| Compound | Space group | System | Functional | Remark | Calculated smallest direct gap [eV] | measured |
|---|---|---|---|---|---|---|
| rock-salt PbTe | Fm-3m | -1.5% biaxial strain parallel to (110) | GW (G0W0@PBE) | - | 1.077 | unstrained PbTe (rocksalt, Fm-3m): smallest direct gap = 0.32 eV (300 K) |
| SnZrO4 | Cmmm | - | HSE06 hybrid DFT | - | 4.056 | - |
| BaPbLaPO6 | F-43m | - | HSE06@PBE | - | 4.486 | - |
| WMoTe4 | P-3m1 | -1.5% biaxial strain in the (0001) plane | DFT-LDA | - | 1.008 | - |
| ScGe2SbTe5 | P3m1 | +2.4% biaxial strain parallel to (0001) | GW (G0W0@PBE) | - | 0.558 | - |
| Sn2PbBaO6 | P4/mmm | - | DFT (PBE) | - | 1.992 | - |
| trigonal Ge2Sb2Te5 | - | sheared by +5.4% between the [11-20] and [0001] axes | GLLB-SC | doubtful: the k-points may have missed a band edge, or a crossing of bands | 0.505 | unstrained Ge2Sb2Te5 (hexagonal, P-3m1): optical gap = 0.5 eV |
| Sr2TiSnO6 | P4mm | - | GW (G0W0@PBEsol) | - | 5.354 | - |
| TlSr2AsI2 | P-6m2 | (0001) in-plane biaxial strain of +2.25%, no out-of-plane cell relaxation | GW (G0W0@PBEsol) | - | 1.349 | - |
| pyrochlore Pb2Ta2O7 | Fd-3m | at 3 GPa | AM05 | - | 1.614 | - |
| cubic perovskite GaLaO3 | - | - | DFT-LDA | - | 3.560 | GaLaO3 (orthorhombic perovskite, Pnma): band gap = 4.4 eV |
| layered hexagonal AlN | P63/mmc | - | DFT (PBEsol) | - | 3.190 | AlN (F-43m): smallest direct gap = 5.93 eV (film, spectroscopic ellipsometry) |
| Li2P3 | C2/m | - | PBE+D3(BJ) | - | 0.833 | - |
| rhombohedral NbKO3 | R3m | +2% biaxial strain parallel to (0001) | HSE06 hybrid DFT | - | 5.097 | - |
| 1T-HfSe2 | P-3m1 | - | GW (G0W0@PBE) | - | 2.222 | smallest direct gap = 2.02 eV (1T, reflectivity) |
| B1 SrTe | - | ε_[001] = -1.2%, uniaxial | PBE+D3(BJ) | - | 2.518 | unstrained SrTe (Fm-3m): smallest direct gap = 3.6 eV (optical spectroscopy) |